DFT results

Q: What does GFN1-xTB (tight binding) give for B2NP (R3m)?
A: The bulk modulus is 214 GPa.

Q: What does PET-OMat-S (machine-learned potential) give for Sn2NbSc (#31) (remark: without LO-TO splitting)?
A: The highest zone-center phonon is 222 cm⁻¹.

Task: estimate the PBE0@PBE result for scheelite SrWO4 (I41/a).
Answer: computed smallest direct gap 6.961 eV

Task: estimate the PBE+U result for GaRu6GdGe5 (#183).
Answer: magnetic moment 0.53 μB per atom

Q: What does PBEsol give for Ir2Rh (#164) (constrained to the RhCo2 lattice)?
A: The density of states within about 0.2 eV of the Fermi level is 0.799 states/eV per atom and the mean Fermi velocity is 7.435 10⁵ m/s.

Task: estimate the PET-OMat-S (machine-learned potential) result for Co2GeS2Se (#4) (+2.4% (010) biaxial strain).
Answer: volume 15.2 Å³ per atom

Task: estimate the PBE result for ScLuSi2O7 (#5) ([100] axis strained uniaxially by -0.75%).
Answer: energy relative to the unstrained cell 0.520 meV/atom and uniaxial stress, positive in tension -1.674 GPa

Q: What does PET-OMat-S (machine-learned potential) give for CoAu2Cu (C2/m)?
A: The volume is 15.0 Å³ per atom.

Task: estimate the PBEsol result for ordered In0.5Al1.5O3 (#146).
Answer: density 5.111 g/cm³, mean distance to the nearest neighbour 1.898 Å, lattice constant a 4.965 Å, lattice constant c 13.32 Å and mean distance from the Al site to its 6 nearest neighbours 1.936 Å

Q: What does PBEsol give for W2AlCuO8 (#15)?
A: The electron effective mass is 1.54 electron masses.

Task: estimate the PBE result for AlGaPSb (#160) (remark: doubtful: the gap is so narrow that the bands may be inverted).
Answer: hole mass (harmonic mean over directions) 0.132 m_e

Task: estimate the PBE result for IrTiO3 (#146).
Answer: formation energy -1.63 eV per atom

Q: What does LDA give for IrHf2NbO8 (Cmm2) (-1.2% uniaxial strain along [100])?
A: The lattice constant a is 6.600 Å, the lattice constant b is 6.708 Å, the lattice constant c is 6.229 Å, the density is 9.274 g/cm³, the mean distance to the nearest neighbour is 1.992 Å and the shortest distance from Hf to its first shell of neighbours is 2.026 Å.

Q: What does PBE give for Al2YLaO6 (#155)?
A: The electron effective mass is 1.34 electron masses.

Task: estimate the PBE result for Au3AgS2 (#12).
Answer: density 9.095 g/cm³, mean distance to the nearest neighbour 2.399 Å, lattice constant a 16.93 Å, lattice constant b 4.513 Å, lattice constant c 7.846 Å and β of the conventional cell 111.6 °

Q: What does MACE-MPA-0 (machine-learned potential) give for ordered NiSn0.75Si0.25 (#6) (+3% (010) biaxial strain)?
A: The volume is 15.9 Å³ per atom.

Q: What does GW (G0W0 from PBE) give for rutile (TiO2) (under +4.5% shear between [100] and [001])?
A: The computed smallest direct gap is 3.101 eV.
Experiment gives unstrained TiO2 (rutile, P42/mnm) a smallest direct gap of 3.2 eV.

Task: estimate the RPBE result for AgRbO (#139) (remark: doubtful: it includes the strain energy of another functional's geometry).
Answer: formation energy -0.70 eV per atom

Q: What does GFN1-xTB (tight binding) give for ordered Sn0.5Ge0.25Si0.25 (#25) (-0.75% (001) biaxial strain)?
A: The energy relative to the unstrained cell is 0.782 meV/atom and the mean in-plane stress, positive in tension is -0.563 GPa.

Q: What does PBEsol give for MgCd4Se2Te3 (I-4m2) (+1.5% uniaxial strain along [110])?
A: The lattice constant a is 4.508 Å, the lattice constant c is 30.80 Å, the density is 5.385 g/cm³, the mean distance to the nearest neighbour is 2.712 Å, the shortest distance from Mg to its first shell of neighbours is 2.596 Å and the longest distance from Mg to its first shell of neighbours is 2.596 Å.

Task: estimate the GW (G0W0 from PBEsol) result for ordered GaP0.5As0.5 (#156).
Answer: computed smallest direct gap 1.521 eV
Experiment gives GaP0.5As0.5 (alloy, F-43m) a smallest direct gap of 2.04 eV (polycrystal, 1e+17 carriers per cm³, 300 K, electroreflectance).

Task: estimate the PBE result for RuAs4 (#14).
Answer: formation energy -0.15 eV per atom

Task: estimate the PBEsol result for IrTi3Si4 (#6) (+1% (001) biaxial strain).
Answer: volume 14.3 Å³ per atom

Task: estimate the LDA result for alpha-quartz GeO2.
Answer: volume 12.9 Å³ per atom
As measured, it has a volume of 13.54 Å³/atom (298 K, diffraction).